Task: estimate the DFT-HSE06 result for antimony(III) sulfide in R-3c (at 1 GPa).
Answer: lattice parameter a 7.507 Å, c 16.72 Å, mass per unit volume 4.146 g/cm3, mean NN distance 2.537 Å, minimum first-shell distance around Sb 2.537 Å and longest Sb–X distance (X = first-shell neighbor) 3.051 Å
In experiments on Sb2S3 (Pnma) at ambient pressure, the density is 4.64 g/cm³ (288 to 298 K).

Q: What does DFT-PBEsol give for Co2FeGe in P4/mmm (+1.6% biaxial strain in the (001) plane)?
A: The lattice parameter a is 3.993 Å, the c is 2.867 Å, the mass per unit volume is 8.948 g/cm3, the mean NN distance is 2.458 Å, the minimum first-shell distance around Ge is 2.458 Å and the longest Ge–X distance (X = first-shell neighbor) is 2.458 Å.

Task: estimate the DFT-HSE06 result for Ir5Ta4P5 in I-4 (at 2 GPa).
Answer: lattice parameter a 9.137 Å, c 5.861 Å, mass per unit volume 12.49 g/cm3, mean NN distance 2.474 Å, minimum first-shell distance around P 2.455 Å and longest P–X distance (X = first-shell neighbor) 2.980 Å

Q: What does PBE+U give for Fe3Gd2Tb2C6 in R-3m?
A: The lattice parameter a is 5.532 Å and the c is 21.69 Å.

Task: estimate the DFT-r2SCAN result for bismuth orthovanadate in Cmcm.
Answer: lattice parameter a 5.900 Å, lattice parameter b 8.782 Å, c 7.430 Å, mass per unit volume 5.589 g/cm3 and mean NN distance 1.814 Å
As measured, BiVO4 (pucherite, Pbcn) has a density of 6.57 g/cm³ (calculated from X-ray cell).

Task: estimate the r2SCAN+D3(BJ) result for C8H18N4O6 in P21/c.
Answer: lattice parameter a 7.711 Å, lattice parameter b 6.346 Å, c 12.95 Å, mass per unit volume 1.520 g/cm3, mean NN distance 1.127 Å and lattice parameter β (conventional cell) 113.5 degrees
When C8H18N4O6 (P21/c) is measured, a = 7.84, b = 6.46, c = 13.77 Å (250 K, neutron diffraction structure, on the paper's own axes).

Q: What does HSE06+D3 give for SnTiS2Se2 in P-3m1?
A: The lattice parameter a is 3.607 Å, the c is 24.55 Å, the mass per unit volume is 4.666 g/cm3 and the mean NN distance is 2.533 Å.

Task: estimate the HSE06+D3 result for β-O in R-3m (at 0.5 GPa) (remark: doubtful: the pseudopotential, basis or grid may have caused an error).
Answer: lattice parameter a 3.319 Å, c 10.98 Å, mass per unit volume 1.522 g/cm3 and relative volume change -8.708 %
When O (β, rhombohedral, R-3m) at ambient pressure is measured, a = 3.307, c = 11.256 Å (28 K, hexagonal axes). When O2 (β, R-3m) at ambient pressure is measured, the density is 1.495 g/cm³ (crystallographic).

Task: estimate the DFT-r2SCAN result for Hf4N3 in R-3m (+1.5% biaxial strain in the (0001) plane).
Answer: lattice parameter a 3.251 Å, c 30.73 Å, mass per unit volume 13.38 g/cm3, mean NN distance 2.260 Å, minimum first-shell distance around N 2.234 Å and longest N–X distance (X = first-shell neighbor) 2.300 Å
In experiments on unstrained Hf4N3 (ζ, R-3m), a = 3.214, c = 31.12 Å (X-ray powder diffraction).

Task: estimate the DFT-HSE06 result for Ga5NPAs3 in Cm (at 6 GPa).
Answer: lattice parameter a 12.42 Å, lattice parameter b 3.751 Å, c 9.172 Å, mass per unit volume 5.566 g/cm3, mean NN distance 2.196 Å and minimum first-shell distance around N 1.944 Å

Task: estimate the DFT-PBEsol result for NiPtFe4 in Cmmm (+1.6% biaxial strain in the (001) plane).
Answer: lattice parameter a 3.609 Å, lattice parameter b 11.41 Å, c 3.476 Å, mass per unit volume 11.07 g/cm3, mean NN distance 2.505 Å and minimum first-shell distance around Ni 2.505 Å

Task: estimate the rev-vdW-DF2 result for MoSnS4 in Pmma (-0.8% biaxial strain in the (010) plane).
Answer: lattice parameter a 10.66 Å, lattice parameter b 3.412 Å, c 6.514 Å, mass per unit volume 4.807 g/cm3, mean NN distance 2.439 Å and minimum first-shell distance around S 2.358 Å